Relaxed structures from a DFT study of interstitial Cu in MgO (Fm-3m)

They can include metastable forms and reference structures, such as a clean host or a free molecule. Learned potentials proposed many of the starting structures, and made any amorphous part.

A periodic cell (CuMg39O39, charge +2, atomic moments summing to 0.9 μB), relaxed in r2SCAN with forces of up to 0.20 eV/Å left:
79
Lattice="-6.306 4.204 6.306 -6.306 -6.306 4.204 6.306 4.204 6.306" pbc="T T T"
Mg -1.857 -0.235 1.893
O -2.085 -2.149 2.087
O 0.059 -0.021 2.08
Cu -3.148 1.053 3.239
Mg -4.212 -4.221 4.202
O -4.225 -2.168 4.217
Mg -2.093 -2.154 4.199
O -2.005 -0.083 4.156
Mg 0.064 -0.006 4.198
O 0.076 2.122 4.218
Mg 2.125 2.1 4.208
Mg -4.495 -0.279 4.407
Mg -1.811 2.38 4.413
Mg -6.254 -4.208 6.304
O -4.196 -4.217 6.305
Mg -4.192 -2.156 6.346
O -6.293 -2.099 6.307
O -2.117 -2.083 6.288
Mg -6.365 0.004 6.344
O -4.212 0.001 6.307
Mg -2.104 0.005 6.327
O -0.016 0.022 6.291
O -6.303 2.099 6.289
Mg -4.208 2.11 6.319
O -2.095 2.111 6.311
O 2.118 2.11 6.326
O 0.004 4.203 6.312
Mg 0.058 2.102 6.361
O -4.186 -2.096 8.411
Mg -2.104 -2.096 8.398
O -8.389 -2.041 8.416
Mg -6.235 -2.044 8.404
Mg -8.418 0.004 8.405
O -6.292 0.002 8.403
Mg -4.185 0.001 8.402
O -2.104 0.001 8.402
Mg -0.011 -0.001 8.404
Mg -6.247 2.054 8.404
O -4.188 2.095 8.394
Mg -2.104 2.097 8.408
O -0.009 2.095 8.424
Mg 2.094 2.054 8.418
Mg -4.186 4.202 8.396
O -2.112 4.199 8.409
Mg -0.054 4.193 8.413
O 2.038 4.149 8.457
O -10.498 -2.112 10.483
Mg -4.206 -2.112 10.491
O -2.099 -2.112 10.49
O -8.419 0 10.506
Mg -6.353 -0.004 10.467
O -4.209 -0.007 10.491
Mg -2.107 -0.012 10.482
O -0.018 -0.027 10.518
Mg -0.072 2.028 10.512
O -6.291 2.091 10.501
Mg -4.197 2.142 10.464
O -2.124 2.076 10.519
O -4.193 4.209 10.504
Mg -2.126 4.195 10.504
O -0.077 4.185 10.524
O -2.114 6.309 10.501
Mg -0.065 6.319 10.496
O 2.005 6.391 10.459
Mg -8.416 -2.051 10.553
Mg -4.452 0.231 12.405
Mg -8.428 0.004 12.611
O -6.367 0.011 12.59
O -4.219 2.148 12.592
Mg -2.097 2.142 12.608
Mg -6.361 2.16 12.601
Mg -4.211 4.214 12.607
O -2.119 4.201 12.611
Mg -2.109 6.26 12.567
O -2.037 0.049 12.657
O -6.321 2.112 14.691
Mg -4.218 2.158 14.696
O -4.217 4.205 14.71
Mg -6.26 2.097 16.758
